First-principles data

| formula | symmetry | case | method | remark | result | measured |
|---|---|---|---|---|---|---|
| rhombohedral Ge₂S₃H₂ | R3̄, #148 | +1.5% biaxial strain in the (0001) plane, other dimensions held | r²SCAN+D3(BJ) | - | average electron effective mass 0.80 m0 | - |
| tetragonal Pt₈Hf | I4/mmm, #139 | - | r²SCAN-L | - | mean density of states in a window of roughly ±0.2 eV centred on EF 0.953 states/eV per atom | - |
| tetragonal Mo₅Nb₂ | I4/mmm, #139 | -1.6% uniaxial strain along [110] | HSE06 | - | mean density of states in a window of roughly ±0.2 eV centred on EF 0.395 states/eV per atom | - |
| orthorhombic SnGaIrCa | Cmc2₁, #36 | at 2 GPa | PBEsol | - | cell volume per atom 19.7 Å^3/atom | - |
| Sc4P3Bi | Pm-3m | on the lattice of Y4P3Bi | r2SCAN | - | polycrystalline longitudinal sound velocity 4.690 km/s; S-wave velocity of the polycrystalline material 3.000 km/s; Debye temperature from elastic constants 335.0 K | - |
| magnetite (triiron tetraoxide) | Fd3̄m, #227 | +2% uniaxial strain along [110] | r2SCAN | - | mean density of states in a window of roughly ±0.4 eV centred on EF 0.407 states/eV per atom; spin polarisation near the Fermi level -68.50 %; highest spin magnetic moment among all atomic sites 3.829 Bohr magnetons; energy relative to the unstrained structure -1.271 meV atom⁻¹; tension-positive uniaxial stress 2.218 GPa | unstrained Fe3O4 (Fd-3m): ordered moment = 3.6 μB (single crystal, for Fe, 298 K, B (octahedral) site, possibly 1.2% Ti, room temperature uncertain) |
| γ-CuTi | - | +1.5% shear strain between [110] and [001] | HSE06 | - | mean density of states in a window of roughly ±0.2 eV centred on EF 0.435 states/eV per atom; avg. Fermi velocity vF 4.719 10⁵ m/s; energy relative to the unstrained structure 0.937 meV atom⁻¹; shear stress 1.266 GPa | - |
| rhombohedral CuLaO₃ | R3̄c, #167 | -3% uniaxial strain along [0001], other dimensions held | revTPSS | - | mean density of states in a window of roughly ±0.2 eV centred on EF 0.256 states/eV per atom | - |
| monoclinic Ti₂SiGe | C2/m, #12 | - | LDA | - | mean density of states in a window of roughly ±0.2 eV centred on EF 0.573 states/eV per atom | - |
| rhombohedral Mg₃Cd₄S₂Se₅ | R3m, #160 | +2.4% biaxial strain in the (11-20) plane, other dimensions held | PBEsol | - | energy relative to the unstrained structure 11.16 meV atom⁻¹; mean in-plane stress (negative in compression) 3.609 GPa | - |
| C22F14 | P21/c | -2% biaxial strain in the (010) plane | HSE06+D3 | - | calculated energy band gap 1.20 eV | C22F14 (P21/c): optical gap = 1.78 eV (film, spectroscopic ellipsometry) |
| Ca2ScAg4Ge3 | P-4m2 | - | SCAN+rVV10 | - | mean density of states in a window of roughly ±0.2 eV centred on EF 0.392 states/eV per atom | - |
| tetragonal Bi₃CoRh₄La₂ | P4̄m2, #115 | - | MACE-MPA-0 (machine-learned potential) | - | c44 21.19 GPa; Poisson's ratio (Voigt–Reuss–Hill average) 0.416; polycrystalline longitudinal sound velocity 3.417 km/s; S-wave velocity of the polycrystalline material 1.293 km/s; Debye temperature from elastic constants 155.4 K | - |
| cubic CoTa | Pm3̄m, #221 | -1% biaxial strain in the (001) plane | PBEsol | not the ground state; doubtful | magnetic moment 0.65 μ_B/atom | - |
| tetragonal Pb₃ZnPt₄Y₂ | P4̄m2, #115 | - | LDA | - | cell volume per atom 20.6 Å^3/atom | - |
| rhombohedral Sr₂TeCl₂ | R3̄m, #166 | - | rev-vdW-DF2 | - | hole conductivity effective mass (directional harmonic mean) 0.676 m0; G_VRH 9.79 GPa; polycrystalline Young's modulus (Hill) 24.99 GPa; c11 51.48 GPa; c12 14.85 GPa | - |
| tetragonal In₂HoO₄Cl | P4/mmm, #123 | - | HSE06 | doubtful | calculated energy band gap 1.51 eV | - |
| rhombohedral Ni₅Zn | R32, #155 | - | HSE06 | doubtful: the run may have ended in a false, metastable or unconverged electronic or spin state | magnetic moment 0.59 μ_B/atom | - |
| orthorhombic Cu₅MoNb₆ | Immm, #71 | - | mTASK | - | calculated energy band gap 0.00 eV | - |
| tetragonal europium diselenide | P4/nmm, #129 | - | r2SCAN | - | mean density of states in a window of roughly ±0.2 eV centred on EF 1.280 states/eV per atom; spin polarisation near the Fermi level 88.23 %; highest spin magnetic moment among all atomic sites 6.272 Bohr magnetons | - |
| Sn7S6Te | R-3m | - | PET-MAD-S 1.6 (machine-learned potential) | - | lowest Γ-point phonon frequency excluding acoustic modes (imaginary reported as negative) -71.30 cm-1 | - |
| rhombohedral Sc₂SbS | R3̄m, #166 | - | WC | - | mean density of states in a window of roughly ±0.2 eV centred on EF 0.488 states/eV per atom; avg. Fermi velocity vF 4.557 10⁵ m/s | - |
| trigonal BiInAu₃Ni | P3m1, #156 | - | r2SCAN | - | calculated energy band gap 0.00 eV | - |
| hexagonal dilithium peroxide | - | -4.5% biaxial strain in the (10-10) plane, other dimensions held | r2SCAN | - | calculated Eg^dir 2.914 eV | unstrained LiO (P63/mmc): optical gap = 3.0 eV (powder, 295 K, UV/Vis diffuse reflectance) |
| tetragonal Pd₆MnTa | P4/mmm, #123 | at 10 GPa | PBEsol+SOC | - | magnetic moment 0.56 μ_B/atom | - |
| orthorhombic gallium orthoniobate | Pnc2, #30 | - | AM05 | doubtful | average electron effective mass 1.45 m0 | - |
| Ca2PtCuAl4 | Amm2 | on the lattice of Ba2PtCuAl4 | PBEsol | - | bulk modulus 22 GPa | - |
| orthorhombic Ni₃Ta | Pmmn, #59 | -0.5% biaxial strain in the (001) plane | r2SCAN | - | lattice parameter along the a axis 4.190 Å; unit-cell edge length b 5.038 Å; c 4.529 Å; theoretical density 12.40 g/cc; average distance from each atom to its closest neighbor 2.503 Å; distance from tantalum to the closest atom in its first coordination shell 2.523 Å | Ni3Ta (Pmmn): a = 4.25, b = 5.114, c = 4.542 Å (diffraction, on the paper's own axes) |
| Sc3Ag3VS8 | R-3m | - | PET-OMat-S (machine-learned potential) | - | formation enthalpy -1.07 eV atom⁻¹ | - |
| monoclinic Co₂Nb₃TaSi₄ | Cm, #8 | - | HSE06 | - | mean density of states in a window of roughly ±0.2 eV centred on EF 0.418 states/eV per atom | - |
| monoclinic Ir₂As₅O₁₂ | C2/m, #12 | - | PBEsol | - | magnetic moment 0.03 μ_B/atom | - |
| trigonal SnRbCsF₆ | P312, #149 | - | r2SCAN | doubtful | hole conductivity effective mass (directional harmonic mean) 4.191 m0 | - |